Calculated properties

Within r2SCAN, orthorhombic KLaZr2O6 in Imm2 is found to have a computed band-gap energy of 4.20 eV.

tetragonal NaIn2SbTe2 in I-4m2 was studied in HSE06, where its computed band-gap energy equals 0.99 eV.

Within HSE06, Sn4PbGeSi2 in Cm is found to have a computed band-gap energy of 0.00 eV.

Within HSEsol, α-GeTe in R3m (+1.8% shear strain between [11-20] and [1-100]) is found to have a computed band-gap energy of 0.58 eV. When unstrained GeTe (R3m) is measured, the optical gap is 0.8 eV (crystalline, approximate absorption edge, probably Burstein-shifted above the true gap).

Within HISS, monoclinic NaPbCl3 in Pm is found to have a computed band-gap energy of 4.81 eV.

RbCsTe in P4/nmm was studied in RS-DDH, where its computed band-gap energy equals 2.96 eV.

Within HSE06, tetragonal barium trisulfide (BaS3) in P-42_1m is found to have a computed band-gap energy of 2.53 eV. Measurements on BaS3 (P-421m) find an optical gap of 2.6 eV (give or take 0.1, at room temperature, from a Tauc plot of transmittance, on a polycrystalline film).

trigonal Ti3TaAl2C2 in P3m1 was studied in WC, where its computed band-gap energy equals 0.00 eV.

cubic Ti6PdAg in Pm-3 was studied in LDA, where its computed band-gap energy equals 0.00 eV.

Within revPBE0, tetragonal Ba2OTe in P4/nmm is found to have a computed band-gap energy of 3.40 eV. As measured, Ba2OTe (P4/nmm) has an optical gap of 3.0 eV (approximate value).

Within r2SCAN-L, rhombohedral Ag3AuSe2 in R32 (ε_[11-20] = +1%, uniaxial) (remark: doubtful: the gap is so narrow that the bands may be crossed or inverted) is found to have a computed band-gap energy of 0.09 eV. In experiments on unstrained Ag3AuSe2 (I4132), the band gap is 0.9 eV (powder, diffuse reflectance).

Within HSE06, orthorhombic hafnium disulphide (HfS2) in Pbcn is found to have a computed band-gap energy of 1.62 eV. Experimentally, HfS2 (P-3m1) has a band gap of 1.9 eV.